[r2SCAN] Zr4CrC2N3 (space group I4/mmm), on the lattice of Zr4TiC2N3 (remark: doubtful: two programs disagree under PBEsol): magnetization M = 0.3 μB/atom
[LDA] tetragonal HgBr2 (space group #137), -3% isotropic strain within the (001) plane (remark: without LO-TO splitting): ω_max(Γ) = 179 cm⁻¹
[PBE] tetragonal Bi4MnRuBa2 (space group #119), +1.5% biaxial strain in (001), no Poisson relaxation (remark: doubtful): theoretical band gap = 0.0 eV
[BLYP] Pb2TiSnO6 (space group Fm-3m), +1% uniaxial strain along [110]: theoretical band gap = 2.1 eV
[PBE] tetragonal CuCs2Cl4 (space group #139): magnetization M = 0.1 μB/atom; vs expt.: saturation moment per atom 0.1557 μB (tetragonal layered, in the basal plane, 2 K, SQUID magnetization)
[MACE-MPA-0 (machine-learned potential)] tetragonal In3PAs2 (space group #119): C44 = 33.07 GPa, Hill-averaged Poisson ratio = 0.324, HV (empirical estimate) = 3.488 GPa, polycrystalline longitudinal sound velocity = 4.182 km s⁻¹, polycrystalline shear wave velocity = 2.133 km s⁻¹, Debye characteristic temperature from elastic data = 232.6 K
[MACE-MPA-0 (machine-learned potential)] monoclinic Ti5CN4 (space group #12), -3% isotropic strain within the (001) plane: ΔE vs. the undeformed cell = 35.17 meV atom⁻¹, average in-plane stress (tensile positive) = -20.72 GPa
[r2SCAN] rhombohedral NaAsSe2 (space group #166): mean atomic volume = 23 A^3/atom; vs expt.: NaAsSe2 (Pc): volume 25.47 Å³/atom (100 K, diffraction)
[r2SCAN] cubic NbTiSrBaO6 (space group #216), constrained to the BaSrHfNbO6 lattice: average nearest-neighbor distance = 2.220 angstrom, Ti-site bond length averaged over the 6 nearest neighbours = 2.052 angstrom
[HSE06] hexagonal AgK5Se3 (space group #189): theoretical Eg^dir = 1.971 eV
[revTPSS] HfZr3O8 (space group Cmmm): theoretical band gap = 3.4 eV
[PBE] trigonal PdCo (space group #156): mean atomic volume = 13 A^3/atom